DFT results

Formula  Space group  Case  Functional  Remark  Result  experiment
HfTi3O8  Cm  -  r2SCANh  -  theoretical width of the largest electronic gap close to E_F 4.151 eV; theoretical ε(lowest unoccupied) − ε(highest occupied) 4.151 eV  -
rutile TiO2  -  neutral O vacancy defect, cell size N_atoms = 24  HSEsol  -  theoretical width of the largest electronic gap close to E_F 3.429 eV; theoretical ε(lowest unoccupied) − ε(highest occupied) 0.000 eV  undoped TiO2 (rutile, P42/mnm): band gap = 3.0 eV (direct)
CdMgSSe  R3m  -  mBJ  -  theoretical width of the largest electronic gap close to E_F 2.657 eV; theoretical ε(lowest unoccupied) − ε(highest occupied) 2.657 eV  -
As2Te3  C2/m  -  optB88-vdW  -  theoretical width of the largest electronic gap close to E_F 0.401 eV  band gap = 0.43 eV
Sn2SiS4  P21/c  Au substituting for Sn (3-fold site), 1 in 8  PBE0@PBE  doubtful  theoretical width of the largest electronic gap close to E_F 1.373 eV  undoped Sn2SiS4 (monoclinic, P21/c): band gap = 2.0 eV
GaAlN2  Cm  neutral Al vacancy (site 1 of 3), 36-atom cell  PBE+D3(BJ)  -  theoretical width of the largest electronic gap close to E_F 1.940 eV; theoretical ε(lowest unoccupied) − ε(highest occupied) 0.149 eV  -
polar orthorhombic HfO2  #29  -  PBE  -  theoretical width of the largest electronic gap close to E_F 4.408 eV; theoretical ε(lowest unoccupied) − ε(highest occupied) 4.408 eV  HfO2 (phase not stated): band gap = 5.68 eV (approximate value)
SnGe3Si2N8  Pm  -  HSE06  -  theoretical width of the largest electronic gap close to E_F 3.606 eV; theoretical ε(lowest unoccupied) − ε(highest occupied) 3.606 eV  -
YNbO4  P2/c  -  r2SCANh  -  theoretical width of the largest electronic gap close to E_F 4.711 eV; theoretical ε(lowest unoccupied) − ε(highest occupied) 4.711 eV  YNbO4 (C2/c): optical gap = 4.4 eV (at an unstated temperature, from Tauc plots of transmittance, on a single crystal)
AgI  #119  with +3% equibiaxial strain applied parallel to (001)  GFN1-xTB (tight binding)  -  theoretical width of the largest electronic gap close to E_F 2.578 eV; theoretical ε(lowest unoccupied) − ε(highest occupied) 2.578 eV  unstrained AgI (wurtzite, P63mc): band gap = 2.8 eV (300 K)
AlGa4P5  #8  P-site As (site 4 of 5), substitution level 1/15  LDA  -  theoretical width of the largest electronic gap close to E_F 1.401 eV; theoretical ε(lowest unoccupied) − ε(highest occupied) 1.401 eV  -
GaInSSe  -  Ga-site Zn in a sheet, substitution level 1/9  PBE  -  theoretical width of the largest electronic gap close to E_F 0.880 eV; theoretical ε(lowest unoccupied) − ε(highest occupied) 0.210 eV  -
Ge3N4  #220  -  HSE06@PBE  -  theoretical width of the largest electronic gap close to E_F 3.001 eV; theoretical ε(lowest unoccupied) − ε(highest occupied) 3.001 eV  -
MnCd2S3  #156  Cd-site In (site 2 of 2), In doping level: 5.56%  HSE06  not the ground state  theoretical width of the largest electronic gap close to E_F 1.513 eV; net spin magnetisation per cell 46 μ_B; largest local spin magnetic moment μ_spin 4.510 μ_B  -
As2Se3  -  sheet  r2SCAN  -  theoretical width of the largest electronic gap close to E_F 0.865 eV; theoretical ε(lowest unoccupied) − ε(highest occupied) 0.865 eV  -
AlGa5N6  #157  N-site C (site 3 of 3), C doping level: 5.56%  BLYP  doubtful: the moment doesn't fit the electron count, so bands are partly filled on this k-mesh  theoretical width of the largest electronic gap close to E_F 1.868 eV; theoretical ε(lowest unoccupied) − ε(highest occupied) 0.000 eV  -
Zn2SeS  P-4m2  neutral Se vacancy, 32-atom cell  HSE06@PBE  -  theoretical width of the largest electronic gap close to E_F 2.566 eV; theoretical ε(lowest unoccupied) − ε(highest occupied) 2.566 eV  -
ZnSe2O5  Pbcn  N substituting for O (site 1 of 3), 1 in 20  r2SCAN+D4  -  theoretical width of the largest electronic gap close to E_F 2.708 eV; theoretical ε(lowest unoccupied) − ε(highest occupied) 0.614 eV  -
BiSbSeTe2  -  sheet  PBE  -  theoretical width of the largest electronic gap close to E_F 0.725 eV; theoretical ε(lowest unoccupied) − ε(highest occupied) 0.725 eV  -
wurtzite CdSe  -  neutral F at an interstitial site, cell size N_atoms = 36  mBJ  -  theoretical width of the largest electronic gap close to E_F 2.104 eV; theoretical ε(lowest unoccupied) − ε(highest occupied) 0.000 eV  undoped CdSe (P63mc): band gap = 1.73 eV (bulk)
Sn2GeSiO8  #44  Sn-site Bi (site 2 of 2), Bi doping level: 25%  PBEsol  -  theoretical width of the largest electronic gap close to E_F 0.205 eV; theoretical ε(lowest unoccupied) − ε(highest occupied) 0.000 eV  -
SnAlN2H  #187  neutral Al-on-Sn antisite defect, cell size N_atoms = 30  HSE06  -  theoretical width of the largest electronic gap close to E_F 0.674 eV; theoretical ε(lowest unoccupied) − ε(highest occupied) 0.000 eV; largest local spin magnetic moment μ_spin 0.119 μ_B  -
Si  #2  -  PBE  -  theoretical width of the largest electronic gap close to E_F 0.293 eV; theoretical ε(lowest unoccupied) − ε(highest occupied) 0.293 eV  Si (α): band gap = 1.1 eV
AlNa3P2  #15  P-site As, substitution level 1/8  RPBE  -  theoretical width of the largest electronic gap close to E_F 1.517 eV; theoretical ε(lowest unoccupied) − ε(highest occupied) 1.517 eV  -
HgPbS2  #160  -  HSE06@PBE  -  theoretical width of the largest electronic gap close to E_F 1.556 eV; theoretical ε(lowest unoccupied) − ε(highest occupied) 1.556 eV  -
AlGa4YN6  #156  -  PBE0  -  theoretical width of the largest electronic gap close to E_F 3.542 eV; theoretical ε(lowest unoccupied) − ε(highest occupied) 3.542 eV  -
alpha-Si3N4  P31c  C substituting for N (site 4 of 4), 1 in 16  PBEsol  -  theoretical width of the largest electronic gap close to E_F 3.175 eV; theoretical ε(lowest unoccupied) − ε(highest occupied) 0.951 eV  undoped Si3N4 (P31c): optical gap = 5.6 eV (powder, diffuse reflectance edge)
Sn3Mg2O8  #186  neutral Mg vacancy defect (4-fold site), cell size N_atoms = 26  HSE06@PBE  doubtful  theoretical width of the largest electronic gap close to E_F 1.923 eV  -
GaAl2ScO6  #146  neutral Sc-on-Ga antisite defect, cell size N_atoms = 40  PBEsol  -  theoretical width of the largest electronic gap close to E_F 4.636 eV; theoretical ε(lowest unoccupied) − ε(highest occupied) 4.636 eV  -
TiHfO4  #8  Ti-site Pd (6-fold site), substitution level 1/8  HSEsol  -  theoretical width of the largest electronic gap close to E_F 2.648 eV; theoretical ε(lowest unoccupied) − ε(highest occupied) 2.648 eV  TiHfO4 (orthorhombic, Pbcn): optical gap = 3.42 eV (film, annealed, indirect allowed transition, XPS Hf:Ti 0.38:0.62, optical absorption)
LiH2N  #70  -  LAK  -  theoretical width of the largest electronic gap close to E_F 3.589 eV; theoretical ε(lowest unoccupied) − ε(highest occupied) 3.589 eV  -
S  #152  -  r2SCANh  -  theoretical width of the largest electronic gap close to E_F 3.467 eV; theoretical ε(lowest unoccupied) − ε(highest occupied) 3.467 eV  S (native sulfur, Fddd): band gap = 2.6 eV (approximate)